First-principles data

Within GW (G0W0 from PBE), InAl2N3 in I-4m2 is found to have a computed band gap of 2.92 eV.

ZrIr4In in F-43m was studied in PET-OMat-S (machine-learned potential) (remark: without LO-TO splitting), where its highest zone-center phonon frequency equals 254 cm-1.

ordered Ga0.5Al0.5Sb in Pmn2_1 was studied in r2SCAN, where its volume equals 29.2 Å³/atom.

δ-MoN in P6_3mc was studied in BLYP, where its formation energy equals -0.56 eV/atom. In experiments on MoN (phase not stated), the formation enthalpy is -70 kJ/mol, or -0.363 eV/atom.

Within HSE06@PBE, a 2D sheet of GeBi2Te4 (+0.5% uniaxial strain in its plane, at right angles to a shortest lattice vector) is found to have a computed smallest direct gap of 0.979 eV.

Within LDA, LaBiAl2O6 in I-42m is found to have a computed band gap of 2.43 eV.

Within RPBE, Pb2CdTe3 in P-3m1 is found to have an elastic constant C33 of 54.72 GPa, an elastic constant C44 of 24.60 GPa, a Poisson's ratio (Hill average) of 0.291, a longitudinal speed of sound in a polycrystal of 2.931 km/s, a transverse speed of sound in a polycrystal of 1.591 km/s and an elastic Debye temperature of 162.1 K.

monoclinic ZrO2 in P21/c was studied in PBE0, where its computed smallest direct gap equals 6.065 eV. When it is measured, the smallest direct gap is 5.3 eV (monoclinic, electron energy loss spectroscopy).

A sheet of SnSSe was studied in PBEsol (remark: doubtful), where its electron affinity equals 5.39 eV.

Within HSEsol, InB3P2Sb2 in R3m (remark: doubtful: the step to a band edge, which was taken from another method's bands, may not hold here) is found to have a computed band gap of 0.65 eV.

Within WC, TiSiO4 in Cmmm is found to have a mean electron effective mass of 0.82 m_e.

Within PET-OMat-S+D3(BJ) (machine-learned potential), a 2D sheet of CaH4ZnO4 (+0.5% biaxial strain in its plane) is found to have an energy relative to the unstrained cell of 0.211 meV/atom and a mean in-plane stress, positive in tension of 0.341 N/m.